{"compound": "TaSbO5", "space_group": "I4mm, #107", "system": "P = 7.5 GPa", "method": "GGA-PBEsol", "atomic volume [A^3/atom]": 17.5}
{"compound": "KCo2In9", "space_group": "P6/mmm, #191", "expt.": "volume 23.63 Å³/atom (293 K, diffraction)", "method": "optB88-vdW", "atomic volume [A^3/atom]": 24.1}
{"compound": "Hf2ZrSnO8", "space_group": "R3m, #160", "method": "GGA-PBE", "atomic volume [A^3/atom]": 11.2}
{"compound": "L21 AuAgZn2", "system": "(001)-plane biaxial strain: +2.4%", "expt.": "unstrained AuAgZn2 (Fm-3m): volume 15.60 Å³/atom (diffraction)", "method": "GGA-PBE", "atomic volume [A^3/atom]": 16.3}
{"compound": "Ge3Si5", "space_group": "Amm2", "method": "GFN1-xTB (tight binding)", "atomic volume [A^3/atom]": 22.8}
{"compound": "V6Co16Ge7", "space_group": "Fm-3m, #225", "method": "GGA-PBE", "atomic volume [A^3/atom]": 12.1}
{"compound": "Na2LiF3", "space_group": "P-3m1, #164", "system": "(0001)-plane biaxial strain: -1%", "method": "PBEsol+D3(BJ)", "atomic volume [A^3/atom]": 10.4}
{"compound": "ordered BaTi0.5Zr0.5O3", "space_group": "Fm-3m, #225", "method": "GGA-PBEsol", "atomic volume [A^3/atom]": 13.6}
{"compound": "NaFeNb2O6", "space_group": "P4/mmm, #123", "system": "P = 10 GPa", "method": "SevenNet-0 (machine-learned potential)", "atomic volume [A^3/atom]": 12.3}
{"compound": "ScBN2", "space_group": "P3m1, #156", "method": "DFT-LDA", "atomic volume [A^3/atom]": 9.7}
{"compound": "AlB6N4As3", "space_group": "Cm, #8", "method": "GGA-PBEsol", "atomic volume [A^3/atom]": 9.4}
{"compound": "Zr4ZnGeC2", "space_group": "P-6m2", "system": "-1.2% uniaxial strain along [11-20]", "method": "GGA-PBE", "atomic volume [A^3/atom]": 16.8}